Simulation summary

## KGaOSe (space group Pmm2, orthorhombic)
SCAN results
density of states within about 0.2 eV of the Fermi energy: 0.159 states/eV per atom
mean Fermi velocity ⟨vF⟩: 3.890 10⁵ m/s

## NiPdSi2 (space group Pmn21, orthorhombic)
DFT (PBE) results
density of states within about 0.2 eV of the Fermi energy: 0.264 states/eV per atom

## Pd (space group Fm-3m)
DFT (PBEsol) results
density of states within about 0.2 eV of the Fermi energy: 2.138 states/eV per atom
mean Fermi velocity ⟨vF⟩: 2.964 10⁵ m/s
Hill shear modulus: 52.87 GPa
polycrystalline Young's modulus (Hill): 146.1 GPa
elastic constant C11: 245.5 GPa
elastic constant C12: 185.2 GPa
measured: shear modulus 43 GPa (polycrystal, 298 K, coarse-grained, ultrasonic), Young's modulus 123 GPa (fcc), C11 227 GPa (fcc, 300 K), C12 176 GPa (cubic, single crystal)

## Au5Ga (space group R32)
DFT (LDA) results
density of states within about 0.2 eV of the Fermi energy: 0.328 states/eV per atom

## V2MnFe (space group P4/mmm, tetragonal)
DFT (LDA) results
density of states within about 0.2 eV of the Fermi energy: 1.110 states/eV per atom
mean Fermi velocity ⟨vF⟩: 2.259 10⁵ m/s
spin polarisation in the vicinity of the Fermi level: 22.89 %
maximum local spin moment: 0.322 μB

## SnSi3C2Ge2 (space group Cm, monoclinic), -0.5% biaxial strain in the (010) plane
GFN1-xTB (tight binding) results
density of states within about 0.2 eV of the Fermi energy: 0.239 states/eV per atom
E_strain: 0.414 meV atom⁻¹
mean in-plane stress (negative in compression): -1.140 GPa

## RuNi2Ge (space group Fm-3m, cubic), on the lattice of RuNi2Cd
DFT (PBE) results
density of states within about 0.2 eV of the Fermi energy: 1.386 states/eV per atom
mean Fermi velocity ⟨vF⟩: 2.188 10⁵ m/s
spin polarisation in the vicinity of the Fermi level: -39.75 %
maximum local spin moment: 1.003 μB

## PbTi2SnSe6 (space group P4/mmm)
PW91 results
remark: doubtful
density of states within about 0.2 eV of the Fermi energy: 0.472 states/eV per atom

## Pd4Se (space group P-421c, tetragonal), on the lattice of Pd4S
DFT (PBEsol) results
density of states within about 0.2 eV of the Fermi energy: 0.404 states/eV per atom

## L12 GaNi3
DFT (PBEsol) results
density of states within about 0.2 eV of the Fermi energy: 0.921 states/eV per atom
mean Fermi velocity ⟨vF⟩: 2.367 10⁵ m/s
spin polarisation in the vicinity of the Fermi level: -40.53 %
Hill shear modulus: 85.75 GPa
polycrystalline Young's modulus (Hill): 226.4 GPa
elastic constant C11: 271.9 GPa
measured: C11 191.1 GPa (rectangular parallelepiped resonance)

## Fe4CoPt5 (space group P4/mmm, tetragonal), -2.25% uniaxial strain along [100]
DFT (PBEsol) results
density of states within about 0.2 eV of the Fermi energy: 0.720 states/eV per atom
spin polarisation in the vicinity of the Fermi level: -39.94 %
maximum local spin moment: 2.852 μB
uniaxial stress (+ tensile, − compressive): -9.982 GPa

## RhCo (space group R-3m, rhombohedral), at 4 GPa
PBE+rVV10L results
density of states within about 0.2 eV of the Fermi energy: 1.505 states/eV per atom
mean Fermi velocity ⟨vF⟩: 3.608 10⁵ m/s
spin polarisation in the vicinity of the Fermi level: -18.28 %
maximum local spin moment: 1.739 μB

## Zn3As2 (space group Pn-3m), at 6 GPa
DFT (PBEsol) results
remark: doubtful
density of states within about 0.2 eV of the Fermi energy: 0.151 states/eV per atom

## LiPb (space group P-6m2)
LDA+SOC results
density of states within about 0.2 eV of the Fermi energy: 0.354 states/eV per atom

## Nb2RuPt (space group P4/mmm)
DFT (PBEsol) results
remark: doubtful
density of states within about 0.2 eV of the Fermi energy: 0.768 states/eV per atom

## Ti2Ta2NbCo5 (space group P4/mmm, tetragonal), +1.5% biaxial strain in the (110) plane
DFT (PBEsol) results
density of states within about 0.2 eV of the Fermi energy: 1.116 states/eV per atom
mean in-plane stress (negative in compression): 2.359 GPa

## IrCoNiSi6 (space group I4mm, tetragonal), at 12 GPa
TPSS results
density of states within about 0.2 eV of the Fermi energy: 0.258 states/eV per atom

## AlW3Mo4 (space group P2, monoclinic), +3.6% shear strain between [010] and [100]
r2SCAN+rVV10 results
density of states within about 0.2 eV of the Fermi energy: 0.514 states/eV per atom

## Fe5Ni (space group Cmmm)
PW91 results
density of states within about 0.2 eV of the Fermi energy: 0.873 states/eV per atom
spin polarisation in the vicinity of the Fermi level: -52.85 %
maximum local spin moment: 2.645 μB

## Co3PtGeSi3 (space group R3), +1.5% biaxial strain in the (11-20) plane
DFT (PBEsol) results
density of states within about 0.2 eV of the Fermi energy: 0.467 states/eV per atom

## NiCu3 (space group R-3m, rhombohedral)
RPBE results
density of states within about 0.2 eV of the Fermi energy: 0.530 states/eV per atom
mean Fermi velocity ⟨vF⟩: 5.331 10⁵ m/s

## Ta2TiC3 (space group Immm, orthorhombic)
DFT (LDA) results
density of states within about 0.2 eV of the Fermi energy: 0.312 states/eV per atom

## rock-salt niobium carbide (space group Fm-3m, cubic)
DFT (PBE) results
density of states within about 0.2 eV of the Fermi energy: 0.373 states/eV per atom
mean Fermi velocity ⟨vF⟩: 8.012 10⁵ m/s

## PtCuAl4 (space group P4/mmm, tetragonal)
DFT (r2SCAN) results
density of states within about 0.2 eV of the Fermi energy: 0.335 states/eV per atom

## PbGeSi (space group Imma, orthorhombic)
RPBE results
density of states within about 0.2 eV of the Fermi energy: 0.333 states/eV per atom

## CrCuSeTe (space group P3m1, trigonal), +1.6% uniaxial strain along [0001]
DFT (PBE) results
density of states within about 0.2 eV of the Fermi energy: 0.231 states/eV per atom
mean Fermi velocity ⟨vF⟩: 3.134 10⁵ m/s
spin polarisation in the vicinity of the Fermi level: 70.91 %
maximum local spin moment: 2.837 μB

## MnTa2W2Cr (space group C2/m, monoclinic)
DFT (PBE) results
density of states within about 0.2 eV of the Fermi energy: 1.160 states/eV per atom
spin polarisation in the vicinity of the Fermi level: 27.56 %
maximum local spin moment: 0.933 μB

## CaZn2Sb2 (space group P-3m1, trigonal), at 4 GPa
DFT (LDA) results
density of states within about 0.2 eV of the Fermi energy: 0.051 states/eV per atom

## TiNiAl2 (space group Fm-3m, cubic)
DFT (PBEsol) results
density of states within about 0.2 eV of the Fermi energy: 1.064 states/eV per atom
mean Fermi velocity ⟨vF⟩: 2.013 10⁵ m/s
maximum local spin moment: 0.000 μB

## B2 nickel monoaluminide, +1.5% biaxial strain in the (111) plane
DFT (PBE) results
density of states within about 0.2 eV of the Fermi energy: 0.432 states/eV per atom
mean Fermi velocity ⟨vF⟩: 6.885 10⁵ m/s
E_strain: 5.770 meV atom⁻¹
mean in-plane stress (negative in compression): 5.021 GPa

## In3AlP2Bi2 (space group R3m, rhombohedral), on the lattice of In3AlP2Sb2
SCAN results
density of states within about 0.2 eV of the Fermi energy: 0.129 states/eV per atom

## TiSeTe, sheet, on the lattice of MoSeTe
DFT (PBEsol) results
density of states within about 0.2 eV of the Fermi energy: 0.830 states/eV per atom